First-principles data

We ran PBE on a neutral As antisite on the Ga site (As_Ga) in GaBAs₂ (No. 160) (28-atom supercell, referenced to the pure elements) and found that its energy of formation is 1.79 eV.
When the (001) surface plane of KSbS₂ (No. 15) (slab thickness = 11.9 Å) is calculated with HSE06@PBE, the E_vac − E_CBM is 3.08 eV.
We ran MACE-MPA-0 (machine-learned potential) on Hf3Mo2WN6 (P3) and found that its cell volume per atom is 11.5 Å^3/atom.
When the (100) surface plane of silver sulfide (No. 63) (slab thickness = 7.0 Å) is calculated with PBEsol, the E_surf is 0.47 J m-2.
When the (112̄0) surface plane of GaAlBAs₃ (No. 156) (slab thickness = 9.6 Å) is calculated with HSE06@PBE, the theoretical energy band gap is 1.20 eV.
We ran LDA on the (110) surface of rock-salt PbSe (Fm-3m) (4.4 Å film) and found that its E_surf is 0.35 J m-2.
When ordered SnSi₁.₅Ge₀.₅C₂ (No. 156) is calculated with PBE, the cell volume per atom is 14.9 Å^3/atom.
We ran r2SCAN on the (101̄0) surface plane of dhcp cobalt (slab thickness = 4.3 Å) and found that its vacuum work function is 4.87 eV. In experiments on Co (phase not stated), the work function is 5 eV (typical literature value).
When SbInSeTe₂ (No. 160) is calculated with MACE-MPA-0+D3(BJ) (machine-learned potential), the cell volume per atom is 29.0 Å^3/atom.
When ZrAsBr (No. 156) is calculated with optB88-vdW, the theoretical energy band gap is 1.50 eV.
When Ge substituting for Sb in SbI4 (Imma) (1 in 6) is calculated with PBE+D3(BJ), the substitution energy is 0.34 eV.
We ran r2SCAN on the (11-20) surface of Si3C (P3m1) (10.1 Å film) and found that its E_surf is 0.61 J m-2.
We ran LDA on ordered VMo₄Ge₁.₅Si₁.₅ (No. 5) and found that its DOS within ~0.4 eV of EF is 0.644 states/eV per atom.
When galena (lead sulfide) is calculated with HSE06@PBE, the theoretical largest energy gap near the Fermi level is 0.817 eV and the theoretical HOMO-LUMO gap is 0.817 eV. Measurements on it find a band gap of 0.41 eV (direct).
We ran PBE+D3(BJ) on a neutral S antisite on the W site (S_W) (site 2 of 4) in ordered WS₀.₂₅Se₁.₇₅ (No. 156) (36-atom supercell, referenced to the pure elements) and found that its energy of formation is 4.68 eV.
We ran PBEsol on Sb on the Ge site (Sb_Ge) in rutile germanium dioxide (1 of 8 replaced) and found that its unit cell dimension a is 4.505 angstrom, its c lattice constant is 2.958 angstrom and its relative change in volume per atom is 5.490 %.
When the (100) surface plane of CaNiZnP₂ (No. 119) (slab thickness = 3.9 Å) is calculated with PBEsol, the average nearest-neighbour interatomic distance is 2.351 angstrom, the film thickness (nucleus to nucleus) is 5.063 angstrom and the shortest interatomic distance d_min is 2.149 angstrom.
We ran rev-vdW-DF2 on a neutral Te vacancy (V_Te) (next to 3 Ge and 3 Sb) in Ge₂SbAsTe₅ (No. 156) (36-atom simulation cell) and found that its theoretical largest energy gap near the Fermi level is 0.293 eV and its theoretical HOMO-LUMO gap is 0.000 eV.
We ran HSE06 on the (11-20) surface of CsRbClI (R3m) (7.7 Å film) and found that its theoretical energy band gap is 4.27 eV.
When a neutral Te antisite on the Se site (Te_Se) in WSeTe (No. 186) (24-atom simulation cell) is calculated with HSE06@PBE, the theoretical largest energy gap near the Fermi level is 1.150 eV and the theoretical HOMO-LUMO gap is 1.150 eV.
When the (001) surface plane of low cristobalite (silica) (slab thickness = 6.9 Å) is calculated with PBE, the IP is 7.88 eV. Measurements on SiO2 (amorphous) find an ionisation energy of 9.4 eV.
We ran PBEsol on Hf on the Nb site (Hf_Nb) in ordered Ta₀.₆Nb₀.₄C (No. 166) (16.7% Hf-doped) and found that its DOS within ~0.4 eV of EF is 0.329 states/eV per atom.
When a neutral W vacancy (site 1 of 4) in W4Se7Te (Cm) (24-atom cell, from the pure elements) is calculated with PBE+D3(BJ), the energy of formation is 4.52 eV.
We ran PBE on the (101̄0) surface plane of ZrTaC₂ (No. 166) (slab thickness = 3.7 Å) and found that its vacuum work function is 3.16 eV.
When the (0001) surface plane of hcp silver (No. 194) (slab thickness = 12.0 Å) is calculated with PBE, the vacuum work function is 4.48 eV. When Ag (Fm-3m) is measured, the work function is 4.74 eV.
We ran r2SCAN on a sheet of ZrSnSe2Te2 (Pm) (1 layer) and found that its DOS within ~0.2 eV of EF is 0.244 states/eV per atom.
We ran HSE06@PBE on the (010) surface plane of ordered In₀.₅Ga₀.₅N (No. 26) (slab thickness = 11.8 Å) and found that its theoretical minimum direct energy gap is 1.279 eV. Experimentally, In0.5Ga0.5N (alloy, wurtzite, P63mc) has a band gap of 1.75 eV (film, 295 K, optical absorption).
We ran PBE+D3(BJ) on a 2D form of CdI2-type tin diselenide (3L) and found that its IP is 5.90 eV.
When the (112̄0) surface plane of ordered In₀.₂₅Ga₀.₂₅Al₀.₅P (No. 156) (slab thickness = 9.8 Å) is calculated with SCAN, the IP is 5.73 eV.
When a 2D form of WSTe (No. 186) (1L) is calculated with PBE+D3(BJ) (remark: doubtful), the E_vac − E_CBM is 3.01 eV.
When Sn₂PbS₂Se (No. 63) is calculated with PBEsol, the average bond length from Sn to its 6 closest atoms is 2.922 angstrom.
When the (101̄0) surface plane of nickel monoaluminide (No. 166) (slab thickness = 7.0 Å) is calculated with PBE, the theoretical energy band gap is 0.00 eV. In experiments on bulk NiAl (CsCl structure, Pm-3m), the band gap is 0 eV (metallic, no gap).